Computed values

| formula | space group | system | expt. | theory | result |
|---|---|---|---|---|---|
| KGdSiS4 | P2_1 | - | - | DFT-r2SCAN | volume 25.1 Å³ per atom |
| CuTaS3 | Pnma | spin-unpolarized | CuTaS3 (Pnma): volume = 19.80 Å³/atom (diffraction) | DFT-r2SCAN | volume 19.9 Å³ per atom |
| TlAgSe | Pnma | - | - | r2SCAN+rVV10 | bulk modulus 52 GPa |
| Li5CoCl8 | Immm | element: Co | - | PBEsol+U+V | mean U by linear response 5.47 eV; mean V to the ligands by linear response -0.01 eV; d share of the valence-band top by PBEsol+U+V 1 % |
| Fe2P | P-62m | - | bulk modulus = 165 GPa (powder) | DFT-PBE | bulk modulus 219 GPa |
| LaRhAsO | P4/nmm | - | - | DFT-PBEsol | formation energy -2.01 eV per atom |
| Na2LaZn2P3 | I4/mmm | - | - | DFT-HSE06 | calculated band gap 0.46 eV |
| MgPtAu4 | Amm2 | - | - | DFT-r2SCAN | volume 16.9 Å³ per atom |
| ZnICl | Pmm2 | - | - | r2SCAN+rVV10 | net magnetic moment 0.00 μB per atom |
| ScIn | P4/mmm | - | - | DFT-r2SCAN | volume 22.3 Å³ per atom |
| Mn3FeCo2As3 | Amm2 | - | - | DFT-r2SCAN | net magnetic moment 1.44 μB per atom |
| RaAc2S4 | Pnma | - | - | DFT-HSE06 | net magnetic moment 0.00 μB per atom |
| AcIBr2 | P2_1/m | - | - | DFT-HSE06 | calculated band gap 4.35 eV |
| ReRu2Rh2Ir3 | Cmmm | - | - | DFT-PBE | formation energy -0.05 eV per atom |
| Na2La3PS4 | R-3m | - | - | DFT-r2SCAN | formation energy -2.04 eV per atom |
| BaAgTiRuO6 | F-43m | - | - | DFT-HSE06 | calculated band gap 0.92 eV |
| Tl2Pb2Te3 | Fdd2 | pair: Pb Tl | - | a learned potential, in random cells that it relaxed and DFT didn't | ordering energy by a learned potential, in cells that it relaxed and DFT didn't 15 meV per atom |
| MnAs2 | Pnnm | - | - | DFT-r2SCAN | net magnetic moment 0.00 μB per atom |
| BeSiO3 | Ibca | - | - | DFT-HSE06 | calculated least direct gap 7.68 eV |
| Ba2TiVO6 | I4mm | - | - | DFT-r2SCAN | density 6.09 g/cm³; energy above competing phases 46 meV/atom; cohesive energy 6.22 eV/atom |
| TlInSnS4 | Pmma | - | - | DFT-r2SCAN | net magnetic moment 0.00 μB per atom |
| NiF3 | P212121 | - | - | r2SCAN+U | largest atomic moment 1.03 μB; magnetisation 0.29 T; lead of parallel spins over the best other order 20 meV per magnetic atom |
| Rb2SnBr5Cl | I4mm | - | - | vdW-DF3-opt2 | density 4.15 g/cm³; energy above competing phases 3 meV/atom |
| HfS3 | P2_1/m | - | - | r2SCAN+D4 | net magnetic moment 0.00 μB per atom |
| AuCN | P6mm | - | - | an optimally tuned hybrid with spin-orbit coupling | calculated band gap 1.85 eV |
| Be2Ni3F13 | P-1 | - | - | r2SCAN+U | volume 11.5 Å³ per atom |
| beta-TaON | P21/c | - | smallest direct gap = 2.67 eV (powder, optical) | DFT-HSE06 | calculated least direct gap 3.40 eV; density 11.01 g/cm³; energy above competing phases -38 meV/atom |
| GdAu | Pm-3m | - | - | DFT-PBE | bulk modulus 78 GPa |
| AgPb2BiTe4 | Cmmm | - | - | r2SCAN+rVV10 | net magnetic moment 0.00 μB per atom |
| NiO(OH) | C2/c | - | NiO(OH) (β): density = 4.62 g/cm³ (powder, X-ray diffraction) | DFT-r2SCAN | density 4.54 g/cm³; cohesive energy 4.23 eV/atom |
| Rb2LiAlF6 | R-3m | - | - | DFT-PBE | density 3.69 g/cm³; cohesive energy 4.53 eV/atom |
| Li3Ga2 | R-3m | - | volume = 15.30 Å³/atom (diffraction) | DFT-r2SCAN | volume 14.9 Å³ per atom |